We ran DFT (PBEsol) on CaCN2 (R-3m) and found that its stiffness matrix element C33 is 211.0 GPa, its stiffness matrix element C44 is 5.95 GPa and its νH is 0.383.

We ran PET-OMAD-S (machine-learned potential) on Ga2AlN3 (P3m1) (biaxial ε∥ = +2%, (0001) plane) and found that its strain energy Es is 11.42 meV/atom and its mean biaxial stress (tension positive) is 7.984 GPa.

We ran HSE06@PBE on scheelite-type BaWO4 and found that its calculated band gap is 6.43 eV.

Experimentally, unstrained Li2O (antifluorite, Fm-3m) has a highest zone-centre phonon of 520 cm⁻¹ (powder, Raman spectroscopy). When Li2O (Fm-3m) (-1.2% biaxial strain in the (111) plane) is calculated with DFT (PBEsol) (remark: without LO-TO splitting), the highest-frequency Γ mode without LO–TO splitting is 549 cm⁻¹.

When HfMoC (P3m1) is calculated with r2SCAN meta-GGA (remark: without LO-TO splitting), the highest-frequency Γ mode without LO–TO splitting is 620 cm⁻¹.

We ran DFT (PBEsol) on HfZr2NbN4 (P-6m2) and found that its formation energy from the elements is -1.72 eV/atom.

When LaRu2Si2 (I4/mmm) is calculated with DFT (PBEsol), the V/N is 17.4 Å^3/atom.

When ZrC (Fm-3m) (at the lattice parameters of TiC) is calculated with LDA+SOC, the calculated band gap is 0.00 eV.

We ran DFT (PBEsol) on L12 ScAl3 and found that its electronic density of states near the Fermi level (within about 0.2 eV) is 0.316 states/eV per atom, its isotropically averaged Drude plasma energy is 5.751 eV and its directionally averaged resistivity–mean free path product is 13.14 10⁻¹⁶ Ω m².

We ran DFT (PBE) on Ta2VB6 (R-3m) and found that its V/N is 8.9 Å^3/atom.

We ran DFT (PBEsol) on CuRu3 (P4/mmm) (at the lattice parameters of CuAl3) and found that its mean nearest-neighbour distance is 2.719 Å and its ⟨dNN⟩ (Ru site, 12-fold coordination) is 2.742 Å.

When HfIr3 (Pm-3m) is calculated with r2SCAN meta-GGA, the electron-phonon coupling strength λ is 0.351 and the electronic mean free path at T = 300 K is 9.918 nm.